Calculated properties

When an ultrathin sheet of Sn3TiS8 (constrained to the ZrSn3S8 lattice) is calculated with WC, the hole mass (harmonic mean over directions) is 0.327 m_e.
When Nb4LiNa3O12 [C2] ((001) plane strained biaxially by +1.5%, remaining dimensions unchanged) is calculated with r2SCAN (remark: doubtful), the hole mass (harmonic mean over directions) is 2.908 m_e.
We ran r2SCAN on GaSc2BN4 [Pm] and found that its hole mass (harmonic mean over directions) is 1.095 m_e.
When ZnSiO3 [Ibam] (+1% uniaxial deformation along [010], cell otherwise fixed) is calculated with PBEsol, the hole mass (harmonic mean over directions) is 1.610 m_e, the energy relative to the unstrained cell is 0.416 meV/atom and the uniaxial stress, positive in tension is 1.325 GPa.
When 2H-WS2 is calculated with LDA, the hole mass (harmonic mean over directions) is 0.641 m_e. Experimentally, WS2 (single layer, P63/mmc) has a hole mass of 0.4 m_e (monolayer, film, 110 K, ARPES).
When ScLuSi2O7 [C2] (biaxial ε_∥ = +1.2%, (100) plane) is calculated with PBEsol (remark: doubtful), the hole mass (harmonic mean over directions) is 2.870 m_e.
When beta-Si3N4 [P6_3/m] (biaxial ε_∥ = +3%, (11-20) plane) is calculated with GFN1-xTB (tight binding), the hole mass (harmonic mean over directions) is 1.680 m_e, the energy relative to the unstrained cell is 21.09 meV/atom and the mean in-plane stress, positive in tension is 9.708 GPa.
When ordered MoS1.5Se0.5 [P-3m1] (biaxial ε_∥ = +1%, (0001) plane) is calculated with LDA, the hole mass (harmonic mean over directions) is 0.737 m_e, the energy relative to the unstrained cell is 3.173 meV/atom and the mean in-plane stress, positive in tension is 2.760 GPa.
We ran r²SCAN+D3(BJ) on InB5N6 [P-62m] (under 4 GPa) (remark: doubtful) and found that its hole mass (harmonic mean over directions) is 0.729 m_e.
We ran r2SCAN on InCu2ScO4 [P-3m1] and found that its hole mass (harmonic mean over directions) is 2.712 m_e, its shear modulus (Hill average) is 44.38 GPa, its Young's modulus (Hill average) is 120.8 GPa, its elastic constant C11 is 206.0 GPa and its elastic constant C12 is 77.17 GPa.
When Pb2Se2VO8Cl [P2_1] (under 2 GPa) is calculated with PBEsol (remark: doubtful), the hole mass (harmonic mean over directions) is 6.544 m_e.
We ran vdW-DF-C09 on SbSeS [C2/m] (remark: doubtful) and found that its hole mass (harmonic mean over directions) is 0.339 m_e.
When Ge2SnSiO8 [Immm] is calculated with PBEsol+D3, the hole mass (harmonic mean over directions) is 1.338 m_e.
We ran optB88-vdW on Mg2BaP2 [P-3m1] ((0001) plane strained biaxially by +2.25%, remaining dimensions unchanged) and found that its hole mass (harmonic mean over directions) is 0.358 m_e, its energy relative to the unstrained cell is 9.122 meV/atom and its mean in-plane stress, positive in tension is 2.597 GPa.
We ran r²SCAN+rVV10 on Ge4SSe2Te [Pm] (biaxial ε_∥ = -1%, (001) plane) and found that its hole mass (harmonic mean over directions) is 0.254 m_e.
When Li6F5Br [P2/m] (under 2 GPa) is calculated with rev-vdW-DF2 (remark: doubtful), the hole mass (harmonic mean over directions) is 0.568 m_e.
We ran RPBE on Al2Ga3InN6 [Cm] and found that its hole mass (harmonic mean over directions) is 0.617 m_e.
When MnLi2O2F [Cc] ((001) plane strained biaxially by +2%, remaining dimensions unchanged) is calculated with PBEsol, the hole mass (harmonic mean over directions) is 1.544 m_e, the largest spin moment on one atom is 3.614 μB, the energy relative to the unstrained cell is 4.167 meV/atom and the mean in-plane stress, positive in tension is 4.354 GPa.
When calcite LuBO3 [R-3c] (biaxial ε_∥ = -2%, (0001) plane) is calculated with r²SCAN+D3(BJ), the hole mass (harmonic mean over directions) is 1.310 m_e.
When cubic ZrO2 [Fm-3m] (at 6 GPa) is calculated with r²SCAN+rVV10, the hole mass (harmonic mean over directions) is 0.697 m_e.
We ran LDA on Cd2PbSeTe2 [Imm2] and found that its hole mass (harmonic mean over directions) is 0.602 m_e.
We ran GLLB-SC on Al3YN4 [C2/m] and found that its hole mass (harmonic mean over directions) is 0.749 m_e.
We ran PBE on BaPbZr2O6 [P4/mmm] (-3% uniaxial strain along [110]) and found that its hole mass (harmonic mean over directions) is 1.538 m_e.
We ran AM05 on ZrSi5N8 [Pm] and found that its hole mass (harmonic mean over directions) is 1.131 m_e.